At the PBE+D3(BJ) level, Hf2TiS6 (P-3m1) (-0.8% biaxial strain in the (0001) plane) shows a mean atomic volume of 20.1 A^3/atom. According to DFT (PBE), NaAgClI (P4/mmm) has a mean atomic volume of 27.7 A^3/atom. At the MACE-MPA-0 (machine-learned potential) level, MgHgZn₂O₄ (Ima2) shows a mean atomic volume of 14.4 A^3/atom. According to PET-OMat-S (machine-learned potential), KLiZrN2 (P-4m2) has a mean atomic volume of 17.9 A^3/atom. At the PET-OMAD-S (machine-learned potential) level, InAlB2Sb4 (Cm) (-1% biaxial strain in the (001) plane) shows a mean atomic volume of 23.9 A^3/atom. According to PET-MAD-S 1.6 (machine-learned potential), Ga2AsSb (R3m) has a mean atomic volume of 25.8 A^3/atom. According to MACE-MPA-0 (machine-learned potential), MnFe₅Se₆ (P3̄m1) has a mean atomic volume of 16.4 A^3/atom. According to r2SCAN meta-GGA, CsCl-type TaW has a mean atomic volume of 16.9 A^3/atom. At the optB88-vdW level, In₄AlAs₅ (R3m) shows a mean atomic volume of 28.6 A^3/atom. According to r2SCAN meta-GGA, Mo₃CrN₄ (P3̄m1) (+1.6% strain applied along the [11̄00] axis) has a mean atomic volume of 9.6 A^3/atom. According to PET-OMAD-S (machine-learned potential), orthorhombic Ba2SiO4 (Pnma) has a mean atomic volume of 15.7 A^3/atom. Measurements on it find a volume of 15.84 Å³/atom (diffraction). At the DFT (PBE) level, Sc4TiMn24 (I-43m) shows a mean atomic volume of 12.2 A^3/atom. According to PW91, Ti₂NbN₃ (Immm) has a mean atomic volume of 10.1 A^3/atom. At the DFT (PBE) level, B20 NiSi (P2₁3) ((001)-plane biaxial strain: -1%) shows a mean atomic volume of 11.5 A^3/atom. Experiment gives unstrained NiSi (Pnma) a volume of 12.15 Å³/atom (diffraction). According to PET-MAD-S 1.6 (machine-learned potential), VWO₅ (I4mm) has a mean atomic volume of 16.5 A^3/atom. At the MACE-MPA-0 (machine-learned potential) level, Pb2ZrSnO6 (I4mm) (-0.5% biaxial strain in the (001) plane) shows a mean atomic volume of 14.6 A^3/atom.